{"compound": "Sr4ZnCdGe4O2S12", "space_group": "P-4", "method": "DFT (PBEsol)", "formation energy [eV/atom]": -1.3}
{"compound": "KAg2PCl6", "space_group": "R3", "system": "+3% biaxial strain in the (0001) plane", "method": "WC", "remark": "doubtful", "hole effective mass m_h* harmonically averaged over directions [m₀]": 2.076}
{"compound": "HfGe", "space_group": "P63/mmc", "method": "HSE06 hybrid DFT", "calculated bandgap [eV]": 0.0, "experiment": "HfGe (Pnma): band gap 0 eV (metallic, no gap)"}
{"compound": "AgGe2Te3", "space_group": "C2/c", "system": "-2% biaxial strain in the (010) plane", "method": "CHGNet 0.3.0 (machine-learned potential)", "volume [A^3/atom]": 26}
{"compound": "Ni4Mo3WSe16", "space_group": "C2", "method": "vdW-DF-cx", "remark": "doubtful: it includes the strain energy of another functional's geometry", "formation energy [eV/atom]": -0.2}
{"compound": "PtIrNi2Al4", "space_group": "Pmm2", "method": "WC", "remark": "doubtful: it includes the strain energy of another functional's geometry", "formation energy [eV/atom]": -0.8}
{"compound": "C15 NbCo2", "method": "r2SCAN meta-GGA", "unit-cell parameter a [angstrom]": 6.670, "density ρ [g/cm^3]": 9.434, "mean distance to the closest neighbouring atom [angstrom]": 2.494, "shortest Co–X distance (X in the first shell) [angstrom]": 2.358, "longest Co bond length in the first coordination shell [angstrom]": 2.358, "experiment": "a = 6.777 Å (MgCu2 type)"}
{"compound": "VPd2Au", "space_group": "P4/mmm", "method": "SevenNet-0 (machine-learned potential)", "formation energy [eV/atom]": -0.2}
{"compound": "LiGeP", "space_group": "R3m", "method": "HSE06 hybrid DFT", "remark": "doubtful: it includes the strain energy of another functional's geometry", "formation energy [eV/atom]": -0.4}
{"compound": "Cu2SnSeS2", "space_group": "Cc", "method": "r2SCAN meta-GGA", "volume [A^3/atom]": 21}
{"compound": "NaCl-type GaTe", "system": "+1.5% uniaxial strain along [001]", "method": "DFT (PBEsol)", "density of states within about 0.2 eV of the Fermi energy [states/eV per atom]": 0.398, "mean carrier speed at the Fermi energy [10⁵ m/s]": 11.38, "strain energy per atom [meV/atom]": 0.918, "uniaxial tensile stress (negative in compression) [GPa]": 1.087}
{"compound": "AuGaO2", "space_group": "P63/mmc", "method": "PBEsol+D3(BJ)", "density of states within about 0.2 eV of the Fermi energy [states/eV per atom]": 0.095}
{"compound": "A15 Nb3Pt", "system": "-3% biaxial strain in the (110) plane, other dimensions held", "method": "r2SCAN meta-GGA", "mean distance to the closest neighbouring atom [angstrom]": 2.602, "shortest Pt–X distance (X in the first shell) [angstrom]": 2.814, "longest Pt bond length in the first coordination shell [angstrom]": 2.871}
{"compound": "TlPtSbO6", "space_group": "P312", "method": "r2SCAN meta-GGA", "density ρ [g/cm^3]": 9.044, "mean distance to the closest neighbouring atom [angstrom]": 2.031, "unit-cell parameter a [angstrom]": 5.266, "unit-cell parameter c [angstrom]": 4.719, "mean bond length between the Sb site and its 6 nearest neighbours [angstrom]": 1.996}
{"compound": "kesterite Cu2ZnSiS4", "system": "on the lattice of Cu2ZnGeS4", "method": "HSE06 hybrid DFT", "calculated min. direct gap [eV]": 2.819, "hole effective mass m_h* harmonically averaged over directions [m₀]": 1.207, "G_Hill [GPa]": 35.71, "aggregate Young's modulus Y (VRH) [GPa]": 90.89, "elastic tensor component C11 [GPa]": 96.38, "elastic tensor component C12 [GPa]": 48.17, "experiment": "unstrained Cu2ZnSiS4 (wurtz-stannite, Pmn21): smallest direct gap 3.32 eV (300 K)"}
{"compound": "Ti3GaC2 MAX phase", "method": "DFT (PBEsol)", "density of states within about 0.4 eV of the Fermi energy [states/eV per atom]": 0.299}
{"compound": "MoPt4", "space_group": "I4/mmm", "method": "HSE06 hybrid DFT", "density of states within about 0.2 eV of the Fermi energy [states/eV per atom]": 0.685}
{"compound": "RuBi4Br2", "space_group": "I4/m", "method": "r2SCAN+D3(BJ)", "remark": "doubtful: the cell's symmetry or starting geometry may have kept it from a lower structure", "hole effective mass m_h* harmonically averaged over directions [m₀]": 2.490}
{"compound": "SrCu2O4", "space_group": "I41/a", "method": "r2SCAN meta-GGA", "formation energy [eV/atom]": -1.5}
{"compound": "TiMoNi2Al4", "space_group": "Pmm2", "method": "DFT (PBEsol)", "density of states within about 0.2 eV of the Fermi energy [states/eV per atom]": 0.629}
{"compound": "HfZrSi2C4", "space_group": "P3m1", "method": "MS2", "photon energy at which the absorption coefficient reaches 10 μm⁻¹ [eV]": 1.105, "R at 589 nm [%]": 25.59, "real part of the complex refractive index at 589 nm": 2.861, "k (589 nm)": 0.687, "real part of the complex refractive index at 193 nm": 2.670, "k (193 nm)": 2.082}
{"compound": "YPd4Cu2Si", "space_group": "R-3m", "system": "-1.5% biaxial strain in the (0001) plane", "method": "r2SCAN meta-GGA", "remark": "doubtful", "strain energy per atom [meV/atom]": 4.574}
{"compound": "BiRuO3", "space_group": "Pm-3m", "method": "BEEF-vdW", "volume [A^3/atom]": 13}
{"compound": "ZrGeO4", "space_group": "I41/a", "system": "+4.5% shear strain between [100] and [001]", "method": "mBJ", "remark": "doubtful", "m_e* [m₀]": 1.56}
{"compound": "HfZrCo2Pt2Zn2", "space_group": "P-4m2", "system": "on the lattice of HfZrCo2Ni2Zn2", "method": "r2SCAN meta-GGA", "density of states within about 0.2 eV of the Fermi energy [states/eV per atom]": 0.264, "near-E_F spin polarization [%]": 89.28, "largest local magnetic moment (spin contribution) [μB]": 1.208}
{"compound": "CdSnO3", "space_group": "R32", "method": "DFT (PBEsol)", "remark": "doubtful", "hole effective mass m_h* harmonically averaged over directions [m₀]": 1.611}
{"compound": "Fe5CoAl2", "space_group": "Pbam", "method": "r2SCAN meta-GGA", "calculated bandgap [eV]": 0.0}
{"compound": "PbSn2Zn2Te5", "space_group": "I4mm", "method": "r2SCAN meta-GGA", "formation energy [eV/atom]": -0.2}
{"compound": "MgAl2SnO6", "space_group": "P-3m1", "system": "at 1.5 GPa", "method": "r2SCAN+D3(BJ)", "photon energy at which the absorption coefficient reaches 10 μm⁻¹ [eV]": 5.468, "R at 589 nm [%]": 8.798, "real part of the complex refractive index at 589 nm": 1.837, "k (589 nm)": 0.093, "real part of the complex refractive index at 193 nm": 1.989, "k (193 nm)": 0.298}
{"compound": "In2GeS", "space_group": "Pmn21", "system": "at 1.5 GPa", "method": "r2SCAN meta-GGA", "unit-cell parameter a [angstrom]": 4.382, "b lattice parameter [angstrom]": 8.524, "unit-cell parameter c [angstrom]": 5.810, "density ρ [g/cm^3]": 5.116, "mean distance to the closest neighbouring atom [angstrom]": 2.574, "shortest S–X distance (X in the first shell) [angstrom]": 2.597}
{"compound": "Al2AuZn3", "space_group": "R-3m", "system": "on the lattice of Mg2AuZn3", "method": "r2SCAN meta-GGA", "density of states within about 0.2 eV of the Fermi energy [states/eV per atom]": 0.358}
{"compound": "C5H10N10O2", "space_group": "P-1", "method": "rVV10", "minimum optical phonon frequency ω_min at the Γ point (imaginary modes negative) [cm^-1]": 40.55}